Simulation summary

## PtPb4 in #125, under biaxial strain of -1.5% in the (100) plane
DFT (PBE) results
density of states within about 0.2 eV of the Fermi energy: 0.513 states/eV per atom
total energy per atom referenced to zero strain: 2.655 meV per atom
mean in-plane normal stress in the tension-positive convention: -0.957 GPa

## ScGaN2 in #166, under biaxial strain of +0.5% in the (0001) plane
PET-MAD-S 1.6 (machine-learned potential) results
V/N: 10.4 Å³/atom

## Ba3Zr2TiO9 in P4/mmm, -0.5% uniaxial strain along [110]
DFT (PBEsol) results
calculated minimum direct band gap: 2.026 eV

## SiO2 in #180, under biaxial strain of -0.8% in the (11-20) plane
DFT (PBE) results
lattice strain perpendicular to the (11-20) planes: 0.813 %

## VAuZn2 in #123
DFT (PBEsol) results
density of states within about 0.2 eV of the Fermi energy: 0.602 states/eV per atom
average electron speed at the Fermi level: 3.925 10⁵ m/s

## Nb6PtPd in #123
PET-OMAD-S (machine-learned potential) results
V/N: 16.8 Å³/atom

## GaB7N8 in #44, at p = 1 GPa
r2SCAN+D3(BJ) results
calculated minimum direct band gap: 2.137 eV

## In3GaAl2N6 in #156
rev-vdW-DF2 results
calculated Eg: 0.38 eV

## V2W2SSe7 in #156
PBE+D3(BJ) results
theoretical density: 7.600 g/cm³
mean nearest-neighbour distance: 2.484 Å
unit-cell parameter a: 3.265 Å
lattice parameter c: 24.96 Å
mean distance d_avg of the 6 nearest atoms from the V site: 2.472 Å

## clinoenstatite (MgSiO3) in P21/c, +0.8% biaxial strain in the (010) plane
SevenNet-l3i5 (machine-learned potential) results
total energy per atom referenced to zero strain: 0.891 meV per atom
mean in-plane normal stress in the tension-positive convention: 1.633 GPa

## SrPbTi2O6 in #25, at p = 8 GPa
DFT (PBE) results
calculated Eg: 2.07 eV
experiment: Pb0.5Sr0.5TiO3 (alloy): optical gap = 3.55 eV (film)

## NbV2Pd5Ni4 in #59
DFT (PBE) results
magnetic moment per atom: 0.04 μ_B/atom

## CdSe in Fm-3m
rev-vdW-DF2 results
V/N: 23.2 Å³/atom
experiment: CdSe (P63mc): volume = 28.05 Å³/atom (diffraction)

## Pd in Fm-3m
r2SCAN meta-GGA results
bulk elastic modulus: 186 GPa
experiment: bulk modulus = 180.8 GPa (298 K, isothermal)

## Cr3MoO12 in I4mm, at 6 GPa
PET-OMat-S (machine-learned potential) results
V/N: 12.8 Å³/atom

## SnGeSeTe, two-dimensional (2D) nanosheet
WC results
remark: doubtful
ionization potential (IP): 4.74 eV

## CaMgAsCl in Pmm2
DFT (PBE) results
theoretical density: 2.926 g/cm³
mean nearest-neighbour distance: 2.663 Å
unit-cell parameter a: 4.308 Å
b lattice parameter: 5.287 Å
lattice parameter c: 4.355 Å
mean distance d_avg of the 4 nearest atoms from the Cl site: 2.662 Å

## CaYPS in #123
MACE-MPA-0 (machine-learned potential) results
V/N: 23.1 Å³/atom

## PtCuAl4 in P4/mmm
DFT-LDA results
density of states within about 0.2 eV of the Fermi energy: 0.366 states/eV per atom

## In4PAs3 in #121
DFT (PBE) results
bulk elastic modulus: 51 GPa

## TiPb2TaO6 in #25
DFT (PBE) results
density of states within about 0.2 eV of the Fermi energy: 0.315 states/eV per atom

## CaAl2HfO6 in #44, +2.4% strain along [100], no Poisson relaxation
PET-OMAD-S (machine-learned potential) results
total energy per atom referenced to zero strain: 5.443 meV per atom
uniaxial stress σ (positive in tension): 7.148 GPa

## Hf2Zr3N5 in #12, under biaxial strain of +2.4% in the (010) plane
DFT (PBEsol) results
longest Hf–neighbour distance in the first coordination sphere: 2.297 Å
lattice strain perpendicular to the (010) planes: -1.671 %

## GeS in R3m, -4.5% biaxial strain in the (0001) plane
DFT (PBEsol) results
remark: without LO-TO splitting
top zone-centre optical mode: 181 cm-1